Calculated properties

Formula; Symmetry; System; Functional; Remark; Result; expt.
MgYbGa4; P-6m2; (11-20) surface, 4.4 Å film; r2SCAN; doubtful: the cells may differ in a second way, such as a distortion that only some of them made, so their differences needn't come from the stated change; surface energy 0.98 J/m²; -
BaGe3TeSe3; Cm, #8; -; r2SCAN; doubtful: it includes the strain energy of another functional's geometry; formation energy -0.61 eV per atom; -
Ta5VMo4; P4/mmm, #123; -; r2SCAN; -; density of states within about 0.2 eV of the Fermi level 0.875 states/eV per atom; -
ZnMnSiO5; P-1, #2; -; r2SCAN; not the ground state; "lattice constant a 5.117 Å; lattice constant b 5.300 Å; lattice constant c 6.940 Å"; -
Y5InTe4; I4/m; -; r2SCAN+SOC; doubtful: it includes the strain energy of another functional's geometry; formation energy -1.41 eV per atom; -
Ti2Rh4Ni2B; I4/mmm, #139; (101) face, film thickness 4.4 Å; r2SCAN; -; work function 5.10 eV; -
HgTl4S2; P-1; -; PBEsol; doubtful: it relaxed to a cell whose proportions differ from the given one's by over 8%; formation energy -0.23 eV per atom; -
CeNiSb2; P4/nmm, #129; (100) face, film thickness 13.0 Å; HSE06; doubtful: it includes the strain energy of another functional's geometry; surface energy 1.08 J/m²; -
TiIrAl2; I-4m2, #119; -; PET-OMAD-S (machine-learned potential); doubtful: it relaxed to a cell whose proportions differ from the given one's by over 8%; formation energy -0.64 eV per atom; -
CaPtAs; P-6m2, #187; (11-20) face, film thickness 6.3 Å; MVS; -; calculated band gap 0.00 eV; bulk CaPtAs (I41md): band gap = 0 eV (a metal, no gap)
TiTaNb3; P-1, #2; neutral Ti_Nb (next to 4 Nb, 2 Ta and 2 Ti), 30-atom supercell, referenced to the pure elements; BEEF-vdW; doubtful: it includes the strain energy of another functional's geometry; formation energy 0.14 eV; -
ordered Hf0.4Zr0.6C; C2/m, #12; (100) face, film thickness 4.7 Å; r2SCAN; -; surface energy 4.09 J/m²; -
Sr4Au6AlGa; Fmm2; -; HSE06; -; volume 25.8 Å³ per atom; -
PdCu2Sn4; R-3m, #166; (10-11) face, film thickness 11.0 Å; r2SCAN; -; calculated band gap 0.00 eV; -
Li5ReO6; C2/m; -; GW (G0W0 from r2SCAN); -; "calculated widest gap near the Fermi level 4.118 eV; calculated gap between filled and empty levels 4.118 eV"; -
Y2Pt3Cu; P63/mmc, #194; (10-10) face, film thickness 9.4 Å; r2SCAN+SOC; doubtful: it includes the strain energy of another functional's geometry; surface energy 1.69 J/m²; -
Zr5Te6; P-3m1, #164; Ru_Zr (site 1 of 4), 1-in-15 replacement; vdW-DF3-opt2; doubtful: it includes the strain energy of another functional's geometry; substitution energy 3.49 eV; -
CaCr2HfO6; R3, #146; Mn_Cr (site 1 of 2), 1-in-8 replacement; DD-r2SCANH; doubtful; calculated widest gap near the Fermi level 2.403 eV; -
HfAgZn; P-62m, #189; -; r2SCAN; -; "elastic constant C33 124.2 GPa; elastic constant C44 48.00 GPa; Poisson's ratio (Hill average) 0.338; longitudinal speed of sound in a polycrystal 3.958 km/s; transverse speed of sound in a polycrystal 1.957 km/s; elastic Debye temperature 252.1 K"; -
In4CdGa11Se12S4; R3m, #160; -; vdW-DF-cx; -; "calculated widest gap near the Fermi level 0.545 eV; calculated gap between filled and empty levels 0.000 eV"; -
Ti3AlC2 MAX phase; -; Pb_Ti (6-fold site), 1-in-24 replacement; HSE06; -; density of states within about 0.4 eV of the Fermi level 0.219 states/eV per atom; -
Ti5VC3; Cmmm, #65; neutral Vac_V, 36-atom supercell, referenced to the pure elements; PET-OMat-S (machine-learned potential); -; formation energy 4.30 eV; -
CuZnBi; -; Ge_Bi in a sheet, 1-in-8 replacement; r2SCAN; -; "lattice constant a 3.185 Å; lattice constant b 3.854 Å; height between the outermost atoms 6.521 Å; mean distance from the doped site to its 6 nearest neighbours 2.779 Å; change in area per atom -2.417 %"; -
rock-salt HfN; Fm-3m, #225; Mg_Hf, 1-in-27 replacement; r2SCAN+SOC; -; density of states within about 0.4 eV of the Fermi level 0.256 states/eV per atom; -
Mo3InS3; P63/m, #176; neutral V_S, 28-atom supercell, referenced to the pure elements; PBEsol; -; formation energy 3.22 eV; -
ordered AlAs0.8Sb0.2; Cm, #8; neutral V_Al (site 5 of 5), 50-atom supercell; HSE06; -; calculated gap between filled and empty levels 0.000 eV; -
SrNiPb3; I4mm, #107; -; r2SCAN; -; volume 27.3 Å³ per atom; -
Zr2Pd3NiAl2; P3m1, #156; (11-20) face, film thickness 6.3 Å; HSE06; -; density of states within about 0.2 eV of the Fermi level 0.630 states/eV per atom; -
cubic BaZrO3; -; Y_Ba, 1-in-8 replacement; PBEsol; doubtful; substitution energy 1.28 eV; -
CrS2; R3m, #160; -; HSE06+D3; -; mean electron effective mass 0.99 electron masses; -
Mo2RuTe4; P-1; -; PET-OMAD-S (machine-learned potential); -; bulk modulus 42 GPa; -
ordered In0.875Ga0.125Se0.625S0.375; Pm, #6; -; HISS; -; "calculated smallest direct gap 1.729 eV; hole mass (harmonic mean over directions) 0.334 m_e"; -